First-principles data

HSE12 predicts that Sb2O2Te (space group I4/mmm, no. 139) (remark: doubtful) has a theoretical bandgap of 0.26 eV.
LDA gives krypton (space group Fm-3m, no. 225) a conduction-band effective mass of 0.39 mₑ. As measured, Kr (solid, Fm-3m) has an electron mass of 0.5 m_e (from Wannier series of methyl iodide impurity, impurity absorption spectra).
r²SCAN predicts that TiCo6Si5 (space group Cmmm, no. 65) (P = 3 GPa) has a density of states within about 0.4 eV of the Fermi energy of 0.374 states/eV per atom, a spin polarisation of the electronic states near the Fermi level of 18.95 % and a highest spin magnetic moment among all atomic sites of 1.100 μB.
rev-vdW-DF2 gives dimercury diiodide (space group I4/mmm, no. 139) (P = 2 GPa) a volume per atom of 32.5 A^3/atom. In experiments on HgI (I4/mmm) at ambient pressure, the volume is 35.39 Å³/atom (diffraction).
PET-OMAD-S (machine-learned potential) gives Mg3AsCl3 (space group Pm, no. 6) a volume per atom of 28.4 A^3/atom.
PBEsol+SOC gives MoRh3Co2 (space group P-6m2, no. 187) a theoretical bandgap of 0.00 eV.
r²SCAN+D3(BJ) predicts that HfZrTaSe6 (space group P3m1, no. 156) ((0001)-plane biaxial strain: -0.5%) has a cell parameter a of 3.655 Å, a c-axis lattice parameter of 18.63 Å, a theoretical density of 7.123 g/cm^3, an avg. NN distance r_NN of 2.644 Å, a minimum distance from Zr to its nearest neighbors of 2.663 Å and a maximum first-shell Zr–neighbour separation r_max of 2.665 Å.
GGA-PBEsol gives ZnHfO3 (space group R3c, no. 161) an elastic-constant Debye temperature T_D of 451.6 K.
GGA-PBEsol gives Mg3Al2P4 (space group C2/c, no. 15) a min. optical phonon freq. at Γ (imag. as negative) of 94.73 cm⁻¹, an average electronic part of the relative permittivity of 9.430 and a polarization-averaged long-wavelength refractive index of 3.071.
HSE06+BSE predicts that InGaWO6 (space group P-31c, no. 163) (under uniaxial strain of -0.5% in the [0001] direction) has an exciton binding energy (lowest direct state) of 0.641 eV, an energy of the first bright exciton of 3.740 eV and an index of refraction n at a wavelength of 589 nm accounting for electron-hole attraction of 2.385.
optB88-vdW predicts that Au3PdIn2 (space group P3m1, no. 156) has a density of states within about 0.2 eV of the Fermi energy of 0.302 states/eV per atom.
r²SCAN predicts that M'-lutetium orthotantalate ((100)-plane biaxial strain: +2%) has a hole effective mass m_h* harmonically averaged over directions of 1.454 mₑ, an E_strain of 6.590 meV atom⁻¹ and a mean in-plane stress σ_∥ (positive = tensile) of 4.108 GPa.
GGA-PBEsol predicts that AuCd-type MoPt has a density of states within about 0.2 eV of the Fermi energy of 0.718 states/eV per atom, a ⟨v_F⟩ of 3.728 10⁵ m/s, a G_Hill of 157.3 GPa, a VRH-averaged elastic modulus E of 402.9 GPa, a Hill-averaged Poisson ratio of 0.281 and a polycrystalline longitudinal elastic wave velocity v_l of 5.639 km/s.
PBEsol+DMFT predicts that Fe3Pd (space group Immm, no. 71) has a largest persistent d-electron local moment in the paramagnet of 2.354 μB and a largest instantaneous d-shell magnetic moment of 2.646 μB.
LAK predicts that ditantalum pentoxide (space group C2/m, no. 12) (-2.25% biaxial strain parallel to (010), zero out-of-plane strain) has a hole effective mass m_h* harmonically averaged over directions of 1.297 mₑ.
GGA-PBEsol gives B5P2NSb2 (space group R3m) an E_form of 0.28 eV per atom.
SevenNet-0 (machine-learned potential) gives TiRuO4 (space group C2/m, no. 12) a K_0 of 157 GPa.
GGA-PBEsol gives MnPd5As (space group P4/mmm, no. 123) (-3% biaxial strain parallel to (001), zero out-of-plane strain) (remark: not the ground state) an avg. NN distance r_NN of 2.509 Å, a minimum distance from Pd to its nearest neighbors of 2.433 Å and a maximum first-shell Pd–neighbour separation r_max of 3.022 Å.
SOGGA gives K4InBrCl4 (space group Cm, no. 8) a hole effective mass m_h* harmonically averaged over directions of 0.924 mₑ.
SevenNet-l3i5 (machine-learned potential) predicts that zinc metasilicate (space group R32, no. 155) ((0001)-plane biaxial strain: -1%) has an E_strain of 2.592 meV atom⁻¹ and a mean in-plane stress σ_∥ (positive = tensile) of -4.550 GPa.
GGA-PBEsol predicts that iron mononitride (space group I4/mmm, no. 139) has a density of states within about 0.4 eV of the Fermi energy of 1.148 states/eV per atom and a highest spin magnetic moment among all atomic sites of 2.047 μB.
HSE gives PdPbI6 (space group R-3m, no. 166) ((0001)-plane biaxial strain: +1.5%) a theoretical bandgap of 0.00 eV.
r²SCAN gives UNiGa (space group P-62m, no. 189) a density of states within about 0.2 eV of the Fermi energy of 1.022 states/eV per atom, a spin polarisation of the electronic states near the Fermi level of 57.32 % and a highest spin magnetic moment among all atomic sites of 1.978 μB.
PET-MAD-S 1.6 (machine-learned potential) predicts that InAl5P2Bi4 (space group Cm, no. 8) has a min. optical phonon freq. at Γ (imag. as negative) of 29.25 cm⁻¹.
LDA gives RbCaSbI6 (space group P312, no. 149) (remark: doubtful: it relaxed to a cell whose proportions differ from the given one's by over 8%) an E_form of -1.36 eV per atom.
LDA predicts that monoclinic benzene (C6H6) (P = 1.5 GPa) has a conduction-band effective mass of 1.03 mₑ.
MACE-MPA-0 (machine-learned potential) gives NiPtSi4 (space group P2_12_12, no. 18) (keeping the NiPtGe4 lattice) a G_Hill of 48.21 GPa, a VRH-averaged elastic modulus E of 120.8 GPa, a Hill-averaged Poisson ratio of 0.253, a polycrystalline longitudinal elastic wave velocity v_l of 4.956 km/s, a polycrystalline shear wave velocity of 2.850 km/s and an elastic-constant Debye temperature T_D of 366.0 K.
MACE-MPA-0+D3(BJ) (machine-learned potential) predicts that K2SrCd2Te4 (space group C2/m, no. 12) has a volume per atom of 35.3 A^3/atom.
EAM (force field) gives TiPt7 (space group Fm-3m, no. 225) a G_Hill of 55.19 GPa, a VRH-averaged elastic modulus E of 154.3 GPa, an elastic modulus C11 of 303.0 GPa, an elastic modulus C12 of 226.7 GPa, an elastic modulus C44 of 70.71 GPa and a Hill-averaged Poisson ratio of 0.398.
r²SCAN+SOC gives Nb3TaMo4 (space group P4/mmm, no. 123) a density of states within about 0.2 eV of the Fermi energy of 0.621 states/eV per atom.
HSE gives CdFeIr2 (space group Fm-3m, no. 225) a magnetic moment of 1.10 Bohr magnetons per atom.
r²SCAN predicts that CaMgAu4 (space group F-43m, no. 216) has a density of states within about 0.2 eV of the Fermi energy of 0.519 states/eV per atom.